Simulation summary

orthorhombic Cs2PdS2 (Cmc2_1), (100) in-plane biaxial strain of -3.6% | GW (G0W0@PBE) | theoretical smallest direct gap: 2.399 eV
InSeBr (P63mc) | SCAN | theoretical smallest direct gap: 2.070 eV
Ca2CdPSb (Cmc21) | PBEsol0 | theoretical smallest direct gap: 1.945 eV
monoclinic InSb3S2Te4 (Pm), (001) in-plane biaxial strain of -1% | HSE06+D3 | theoretical smallest direct gap: 1.044 eV | energy relative to the unstrained cell: 1.475 meV/atom | mean in-plane stress, positive in tension: -0.760 GPa
monoclinic PbF4 (C2/c) | LC-ωPBE | theoretical smallest direct gap: 8.146 eV
monoclinic Al2Ti2O7 (C2/c), +1.5% axial strain in the [001] direction | hybrid DFT (HSE06) | theoretical smallest direct gap: 5.470 eV
Pb2Zn2SeTe3 (P-4m2) | hybrid DFT (HSE06) | theoretical smallest direct gap: 1.419 eV | median energy of the optical transitions: 4.202 eV
hexagonal SiS2 (P6_3/mmc) | r²SCAN+D4 (remark: doubtful: the gap is so narrow that the bands may be crossed or inverted) | theoretical smallest direct gap: 0.748 eV
kyanite (Al2SiO5), (001) in-plane biaxial strain of +2% | hybrid DFT (HSE06) (remark: doubtful: a label or description may not fit the structure that was computed) | theoretical smallest direct gap: 7.507 eV; vs experimental value: unstrained Al2SiO5 (kyanite, P-1): band gap 9.4 eV (300 K, normal-incidence specular reflectance)
monoclinic C12Cl8N4S2 (C2/m) | r²SCANh (remark: doubtful) | theoretical smallest direct gap: 0.830 eV
trigonal In7GaSe5S3 (P3m1), P = 3 GPa | PBEsol+D3(BJ) | theoretical smallest direct gap: 0.611 eV
C6H8N2 (P21/c), at 4.5 GPa | DSH | theoretical smallest direct gap: 5.670 eV
cubic NSe2 (Im-3) | r²SCAN+D3(BJ) | theoretical smallest direct gap: 0.389 eV
tetragonal Sr2SnO4 (P4_2/ncm), -0.5% axial strain in the [001] direction | hybrid DFT (HSE06) | theoretical smallest direct gap: 4.629 eV | median energy of the optical transitions: 10.93 eV | energy relative to the unstrained cell: 0.196 meV/atom | uniaxial stress, positive in tension: -0.755 GPa; vs experimental value: unstrained Sr2SnO4 (Cmce): optical gap 4.6 eV (roughly, at an unstated temperature, by optical absorption)
monoclinic ZrS3 (P2_1/m), -2.25% strain along [001], no Poisson relaxation | SCAN0 | theoretical smallest direct gap: 3.009 eV; vs experimental value: unstrained ZrS3 (ZrSe3 type, P21/m): smallest direct gap 2.57 eV (single crystal, E perpendicular to b, optical absorption)
ScIn3C3 (P63/mmc) | GW (G0W0@HSE06) | theoretical smallest direct gap: 1.019 eV